First-principles data

[optB88-vdW] CaC2 (I4/mmm), +3% biaxial strain in the (001) plane: V/N = 16.7 Å³/atom [experimental value: unstrained CaC2 (P-1): volume = 16.32 Å³/atom (diffraction)]
[DFT (PBEsol)] tetragonal ordered Cs0.5Rb1.5PdH4 (P-4): V/N = 21.2 Å³/atom
[PET-MAD-S 1.6 (machine-learned potential)] Hg2Cd2S2TeSe (P4/mmm): V/N = 23.5 Å³/atom
[DFT-LDA] cubic TiSi (P2_13): V/N = 14.6 Å³/atom
[DFT (PBEsol)] Zr3Ti5Si8 (Pm): V/N = 15.6 Å³/atom
[PET-OMat-S (machine-learned potential)] orthorhombic Pd5Bi (Cmme), +2.25% [100] uniaxial strain: V/N = 16.9 Å³/atom
[DFT (PBEsol)] SnSi3 (P3m1): V/N = 23.2 Å³/atom
[rev-vdW-DF2] orthorhombic SeO2Cl2 (Fdd2), under 8 GPa: V/N = 16.7 Å³/atom
[r2SCAN meta-GGA] rhombohedral Hf7Co6 (R-3m): V/N = 15.7 Å³/atom
[HSE06 hybrid DFT] V8CrMo3 (C2/m), +1% biaxial strain in the (100) plane: V/N = 13.6 Å³/atom
[r2SCAN meta-GGA] orthorhombic Sr2CuO3 (Immm): V/N = 14.5 Å³/atom [experimental value: volume = 14.54 Å³/atom (diffraction)]
[PET-MAD-S 1.6 (machine-learned potential)] monoclinic Sr2Pb2Mg2P2BiSb (Cm): V/N = 29.2 Å³/atom
[r2SCAN meta-GGA] tetragonal La2ZrO2 (I4/mmm): V/N = 25.9 Å³/atom
[r2SCAN meta-GGA] orthorhombic Ba3PbO4 (Cmmm): V/N = 20.3 Å³/atom
[ADP (force field)] Ni, biaxially strained by +1.5% in the (110) plane: V/N = 11.1 Å³/atom [experimental value: unstrained Ni (Fm-3m): volume = 10.94 Å³/atom (diffraction)]
[r²SCAN+rVV10] monoclinic ordered RuGe0.5Si0.5 (P2_1), biaxially strained by -1.2% in the (010) plane: V/N = 13.5 Å³/atom
[rev-vdW-DF2] monoclinic InGeS3 (C2/m), under 0.5 GPa: V/N = 22.5 Å³/atom
[PET-MAD-S 1.6 (machine-learned potential)] tetragonal Rh4Zn3P (I4/mmm): V/N = 13.0 Å³/atom
[rev-vdW-DF2] monoclinic ordered GeSe0.75Te0.25 (Pm): V/N = 24.7 Å³/atom
[r2SCAN meta-GGA] Hg2Zn2SeTe3 (P3m1): V/N = 30.5 Å³/atom
[r2SCAN meta-GGA] hexagonal La6CoSn2 (P-62m): V/N = 30.8 Å³/atom
[DFT (PBEsol)] tetragonal La2FeIr4Sn3 (P-4m2): V/N = 20.5 Å³/atom
[DFT (PBEsol)] monoclinic HgZn2Te3 (Cc): V/N = 29.8 Å³/atom
[HSE06 hybrid DFT] rhombohedral ZnSiO3 (R-3c): V/N = 8.3 Å³/atom [experimental value: ZnSiO3 (C2/c): volume = 11.05 Å³/atom (diffraction)]
[revTPSS] SrCaTe4 (P4/nbm): V/N = 32.8 Å³/atom
[PET-OMat-S (machine-learned potential)] monoclinic Cs2NiIClBr2 (Pm): V/N = 43.8 Å³/atom
[DFT (PBEsol)] triclinic Ag7Al (P-1): V/N = 16.5 Å³/atom
[HSE06 hybrid DFT] trigonal Hf2TaV3C4 (P-3m1): V/N = 12.5 Å³/atom
[r2SCAN meta-GGA] Fe3Pd4 (R3): V/N = 14.0 Å³/atom
[vdW-DF2] rhombohedral Cd2GaBiO6 (R3): V/N = 13.7 Å³/atom
[DFT (PBEsol)] rhombohedral TaSi6CGe6 (R3m): V/N = 19.8 Å³/atom
[rVV10] monoclinic C14H8S6 (P2_1/c), under 4 GPa: V/N = 10.9 Å³/atom [experimental value: C14H8S6 (P21/c) at ambient pressure: volume = 13.42 Å³/atom (298 K, diffraction)]